intermetallic YZn6Ga2 in P4/mmm, tetragonal, La at the Y position (LaY), 1-in-4 replacement / r²SCAN / lattice constant a: 4.082 Å / lattice constant c: 8.904 Å / mean distance from the doped site to its 16 nearest neighbours: 3.286 Å / change in volume per atom: 1.295 %
intermetallic NbPd6Sn in P4/mmm, tetragonal, neutral Pd vacancy defect (VPd) (next to 2 Nb, 8 Pd and 2 Sn), 32-atom supercell, elemental reference states / r²SCAN / formation energy: 1.76 eV
intermetallic CrMn5Fe2 in I4/mmm, tetragonal, neutral Cr vacancy defect (VCr), 32-site supercell / r²SCAN (remark: doubtful) / spin polarisation near the Fermi level: -36.02 % / net spin moment of the cell: 79.43 μB / largest spin moment on one atom: 3.628 μB
Ge2SeTe in R3m, rhombohedral / MACE-MPA-0 (machine-learned potential) / elastic constant C44: 9.45 GPa / Poisson's ratio (Hill average): 0.318 / longitudinal speed of sound in a polycrystal: 2.875 km/s / transverse speed of sound in a polycrystal: 1.486 km/s / elastic Debye temperature: 167.6 K
tantalum silicide (Ta2Si) in I4/mcm, tetragonal, Ge at the Ta position (GeTa), 1-in-16 replacement / HSE12s / density of states within about 0.4 eV of the Fermi level: 0.441 states/eV per atom
Hf4Se3STe4 in Cm, monoclinic / r2SCAN+D3(BJ) / mean distance from S to its 3 nearest neighbours: 2.543 Å / mean distance from Se to its 3 nearest neighbours: 2.673 Å
intermetallic MgTaOs2 in P4/mmm, tetragonal / HSE06 / elastic Debye temperature: 350.8 K
As2Se3 in C2/m, monoclinic, W at the As position (WAs) (3-fold site), 1-in-12 replacement / r2SCAN+rVV10 / net spin moment of the cell: 3 μB / largest spin moment on one atom: 1.686 μB
intermetallic Sc2Hf2Zr in R-3m, rhombohedral, (10-11) facet, 8.2 Å thick film / HISS / work function: 3.68 eV
intermetallic Pt6Ni2Al, (001)-oriented film, roughly 8 angstroms thick, using the ordered phase's crystallographic axes, outermost platinum atoms replaced by palladium / HSE06 / magnetic moment: 0.40 μB per atom
iron antimonide (FeSb2) in Pnnm, orthorhombic, (010) facet, 9.6 Å thick film / r2SCAN+rVV10 / magnetic moment: 0.54 μB per atom
Mn2B in Fddd, (010) surface, 3.5 Å film / PBEsol (remark: doubtful) / theoretical band gap: 0.00 eV; vs experimental value: bulk Mn2B (phase not stated): band gap 0 eV (a metal, no gap)
Sr2Pd6Ga in C2/m / r²SCAN / density of states within about 0.4 eV of the Fermi level: 0.331 states/eV per atom / shear modulus (Hill average): 34.58 GPa / Young's modulus (Hill average): 92.84 GPa / Poisson's ratio (Hill average): 0.342 / longitudinal speed of sound in a polycrystal: 4.115 km/s / transverse speed of sound in a polycrystal: 2.015 km/s
dysprosium aluminum carbide (DyAl3C3) in P63/mmc, hexagonal / PBEsol / density of states within about 0.4 eV of the Fermi level: 0.650 states/eV per atom / spin polarisation near the Fermi level: -91.36 % / largest spin moment on one atom: 4.835 μB
cesium lithium cadmium oxide (CsLiCdO2) in P-1, triclinic, (010) facet, 5.6 Å thick film / PBEsol / surface energy: 0.53 J/m²
intermetallic Ba2Bi in I4/mmm, tetragonal, (100) facet, 7.8 Å thick film / LDA (remark: doubtful: it includes the strain energy of another functional's geometry) / surface energy: 0.69 J/m²
CaPSe3 in P21/c, monoclinic / PET-OMAD-S (machine-learned potential) / volume: 24.0 Å³ per atom; vs experimental value: volume 24.90 Å³/atom (diffraction)
Co5Pt6Ni in Immm, neutral Ni-on-Co antisite (site 2 of 3), 36-atom cell / PBEsol / density of states within about 0.4 eV of the Fermi level: 1.200 states/eV per atom / spin polarisation near the Fermi level: -48.57 % / net spin moment of the cell: 35.45 μB / largest spin moment on one atom: 1.886 μB
intermetallic Y2Pt2In in P4/mbm, tetragonal, (100) facet, 3.8 Å thick film / r²SCAN / mean distance to the nearest neighbour: 2.654 Å / distance between the film's outermost nuclei: 2.872 Å / shortest distance between two atoms: 2.611 Å
neptunium silicide (NpSi3) in P4/mmm, tetragonal, Hf at the Np position (HfNp), 1-in-8 replacement / HSE06 (remark: doubtful) / net spin moment of the cell: 3.195 μB
θ-Al2O3 in C2/m, H substituting for O (site 2 of 3), 1 in 36 / HSE06 (remark: doubtful: it includes the strain energy of another functional's geometry) / substitution energy: 8.68 eV
calcium iron nickel silicide (CaFeNiSi2) in I-4m2, tetragonal, (100) facet, 7.7 Å thick film / PBEsol / magnetic moment: 0.12 μB per atom
V4ZnC2S in P-6m2 / HISS / density of states within about 0.4 eV of the Fermi level: 0.426 states/eV per atom
NbWMo2Si2Ge6 in Imm2, orthorhombic / r²SCAN / density of states within about 0.4 eV of the Fermi level: 0.276 states/eV per atom / energy of mixing from WMoSiGe3 and NbMoSiGe3 in the Amm2 structure: 1.084 meV/atom